At the r2SCAN+rVV10 level, molybdenum monophosphide (MoP) [P-6m2] shows a basal-plane ρλ of 13.16 10⁻¹⁶ Ω m² and a ρ_0 × λ (∥ c) of 9.145 10⁻¹⁶ Ω m².
At the PBEsol level, Cu3Ga2 [C2/m] shows a ΔH_f of -0.08 eV per atom.
According to HSE06, Fr2Au2SeS [Amm2] has a theoretical band-gap energy of 2.54 eV.
At the PBEsol level, MgZn2O3 [P3m1] shows a unit cell dimension a of 3.231 Å, a unit-cell parameter c of 7.867 Å, a theoretical density of 4.741 g cm⁻³ and an average nearest-neighbor distance ⟨d_NN⟩ of 1.970 Å.
According to LDA, CuPt-ordered InAlP2 (at 3 GPa) has an atomic volume of 21.7 Å³/atom.
According to HSE06, CdIn2Te4 [I4/m] has a ΔH_f of -0.41 eV per atom.
At the PBEsol level, MnPd2 [Immm] (remark: not the ground state) shows a Poisson's ratio (Voigt–Reuss–Hill average) of 0.366, a polycrystalline P-wave velocity of 4.600 km s⁻¹, a transverse wave speed c_T in a polycrystalline solid of 2.116 km s⁻¹ and a θ_D from elastic constants of 291.7 K.
At the rigid-ion Morse (force field) level, Li2SnO3 [Cmc21] shows an atomic volume of 11.9 Å³/atom.
According to HSE06, CdZnSe2 [R3m] has a theoretical band-gap energy of 1.69 eV. In the lab, CdZnSe2 (alloy, F-43m) shows a band gap of 2.1 eV (experimental value quoted from Adachi's 2009 compilation).
At the SevenNet-l3i5 (machine-learned potential) level, Pt2Pd3 [I4/mmm] (+1% biaxial strain in the (110) plane) shows an E_strain of 1.380 meV per atom and an average in-plane normal stress (+ tensile, − compressive) of 1.380 GPa.
At the PBEsol level, CaLa2Se3 [P-3m1] (on the lattice of BaLa2Se3) shows a ρ_0 × λ (∥ c) of 104.1 10⁻¹⁶ Ω m².
At the PBEsol+U level, cobalt phosphoselenide (CoPSe) [P213] shows a mean high-frequency relative permittivity of 19.77, a static refractive index n(0) averaged over directions of 4.446 and an extraordinary minus ordinary refractive index of 0.000.